According to r²SCAN+rVV10, Sb(BF₄)F₄ in Cmcm, no. 63 has a depth of the hole polaron level of 5.22 eV and an EST(h⁺) of 2.028 eV.
According to DFT-r2SCAN, the Fe₈Co₂Si (201̄) surface in C2/m, no. 12 has an E_vac − EF of 4.75 eV.
At the the study of adsorption in HSE06+D4 (starting from r²SCAN's structures) level, the (10-10) surface of Ir2B3 in P63/mmc shows a HSE06+D4 adsorption energy of hydrogen of -0.19 eV.
According to DFT-r2SCAN, the Ca₅Ge₃ (112) surface in I4/mcm, no. 140 (alt. termination) has a surface energy of 0.79 J/m^2.
According to r²SCAN+rVV10, Ruddlesden-Popper Sr₂ZrO₄ in I4/mmm, no. 139 has a net spin moment of 0.00 μB/atom.
According to learned potential, on a structure that it relaxed and DFT didn't, the (001) surface of BaNi3Si2 in C2/m has a ML-potential ΔE_ads(CO) on the ML-relaxed, not DFT-relaxed, structure of -0.91 eV.
At the the study of doping limits (r²SCAN, against HSE06's band edges) level, Dy₂SnS₅ in Pbam, no. 55 shows an EC − EF at the n-type doping limit of -0.65 eV and a p-type doping limit relative to the valence band maximum of 0.02 eV.
At the an optimally tuned hybrid (PBE-based, with a spin-orbit correction) level, ferroelectric orthorhombic hafnium oxide shows a calculated optimally tuned hybrid-functional separation between the lowest direct gap and the fundamental gap of 0.28 eV.
According to DFT-r2SCAN, a Hᵢ center in monoclinic zirconia in P2₁/c, no. 14 (remark: may include the filling of a band) has a binding energy Eb of one inserted H atom of -2.14 eV.
According to the study of adsorption in BEEF-vdW (on RPBE's structures), the Nd₂Ir (001) surface in Pnma, no. 62 has a standard deviation of the hydrogen adsorption energy over the BEEF-vdW ensemble of 0.07 eV, a BEEF-vdW ensemble standard deviation of the CO adsorption energy of 0.20 eV and a Bayesian error estimate (BEEF-vdW) for the difference in hydrogen and CO adsorption energies of 0.14 eV.
At the RPBE level, the TiMoAs₂ (110) surface in Pmc2₁, no. 26 (slab: large) shows a *CO adsorption energy ΔE from RPBE of -1.383 eV.
According to DFT-r2SCAN, ScTa2Al4 in I4/mmm has a resistivity ρ at 300 K of 19.6 micro-ohm cm.
At the DFT-r2SCAN level, the La₂Ni₄Ge₃As (102) surface in P4mm, no. 99 (non-spin-polarized) shows a surface energy of 1.16 J/m^2.
According to DFT-r2SCAN, Ho₃Er₃MnBi₂ in P6̄2m, no. 189 (remark: 4f moments left out) has a maximum atomic magnetic moment μ_max of 3.69 Bohr magnetons, a volume magnetization μ0M of 0.05 T, an absolute DOS spin polarization at EF of 11 % and an energetic preference for ferromagnetism over the lowest-lying alternative ordering of 67 meV per magnetic atom.
At the r²SCAN0 level, Y₁₆PdAl₁₅O₄₈ in P1̄, no. 2 (remark: the magnetic order is undecided) shows a net spin moment of 0.01 μB/atom.
According to DFT-HSE06, Zr₁₁VO₂₄ in P1, no. 1 (remark: the magnetic order is undecided) has a net spin moment of 0.03 μB/atom.
At the DFT-r2SCAN level, the InNb₃O₉ (001) surface in P2₁/m, no. 11 shows a surface energy of 0.98 J/m^2.
At the r²SCAN+rVV10 level, the ScSnO₂ (011̄8) surface in R3̄m, no. 166 shows a surface energy of 0.91 J/m^2.
According to r²SCANh, Ag₁₆TiSi₇S₂₄ in P1, no. 1 has a net spin moment of 0.00 μB/atom.
At the DFT-HSE06 level, rhombohedral lanthanum oxyfluoride in R3̄m, no. 166 shows a net spin moment of 0.00 μB/atom.
According to r²SCAN+U, schafarzikite-type CoSb₂O₄ has a rigidity modulus of 19 GPa and a Young's modulus E of 52 GPa.
At the the study of adsorption in HSE06 (starting from r²SCAN's structures) level, the YPaO₄ (112) surface in I4₁/amd, no. 141 shows a CO adsorption energy (HSE06) of -0.20 eV.
According to r²SCAN+rVV10, In₂SbTe in P4/mmm, no. 123 has a ΔEf of -0.25 eV/atom.
At the r²SCAN+rVV10 level, rhombohedral bismuth selenide shows a V/N of 29.1 Å3/atom. In experiments on Bi2Se3 (R-3m), the volume is 28.38 Å³/atom (diffraction).